DFT results

compound, space group, case, theory, volume per atom [Å^3/atom], measured
TaO, P4/nmm, +2.4% uniaxial strain along [001], DFT (LDA), 11.2, unstrained TaO (Fm-3m): volume = 10.81 Å³/atom (diffraction)
Cu₄TiAgPt₄, "Pmmm, no. 47", "(100) biaxial strain, ε = -4.5%", DFT-r2SCAN, 13.7, -